SnCuO2 (Cm) / rev-vdW-DF2 / density ρ: 6.029 g/cm3 / ⟨dNN⟩: 1.966 Å / lattice parameter a: 5.872 Å / unit-cell edge length b: 4.194 Å / length of lattice vector c: 9.637 Å / ∠(a, c) of the conventional cell: 95.89 degrees
ZrSiS (P4/nmm), -0.8% uniaxial strain along [100] / DFT-HSE06 / theoretical VBM–CBM gap: 0.00 eV; vs observed: unstrained ZrSiS (tetragonal layered, P4/nmm): band gap 0 eV (metallic, no gap)
MgAl2TiO6 (P4/mmm) / DFT-PBEsol / hole eff. mass (directional harmonic avg.): 0.685 m0
Hf4Ti3N7 (R-3m), +1.5% uniaxial strain along [0001] / DFT-PBEsol / average volume per atom: 10.6 Å^3/atom
CoNiSi4 (P4/mmm) / DFT-PBEsol (remark: without LO-TO splitting) / maximum zone-center phonon frequency (no LO-TO splitting): 432 cm⁻¹
cubic CaTiO3 (Pm-3m), at 3 GPa / LAK (remark: doubtful) / hole eff. mass (directional harmonic avg.): 1.166 m0
BiLi2O6Sb (R3) / DFT-PBE (remark: doubtful: it includes the strain energy of another functional's geometry) / ΔEf: -1.34 eV/atom
AlGaPSb (Pmm2) / PET-MAD-S 1.6 (machine-learned potential) / compression modulus: 62 GPa
orthorhombic perovskite CaMnO3, magnetic moments reversed on every other (110) plane / DFT-PBE / maximum local spin moment: 2.559 μ_B / energy relative to the FM-initialized state: -52.90 meV per Mn atom; vs observed: CaMnO3 (perovskite, Pnma): ordered moment 2.7 μB (for Mn, 97% of Mn as Mn4+)
Mo3S8Ta (Imm2), (010) plane strained biaxially by -2.25%, remaining dimensions unchanged / DFT (LDA) / theoretical VBM–CBM gap: 0.00 eV
S4Se2Ti2Zr (P3m1) / PBE+D3(BJ) (remark: doubtful) / electronic density of states near the Fermi level (within about 0.2 eV): 0.183 states/eV per atom
HgLiP (F-43m), +3% (111) biaxial strain / PET-MAD-S 1.6+D3(BJ) (machine-learned potential) / elastic strain energy: 12.52 meV atom⁻¹ / mean biaxial stress (tension positive): 3.408 GPa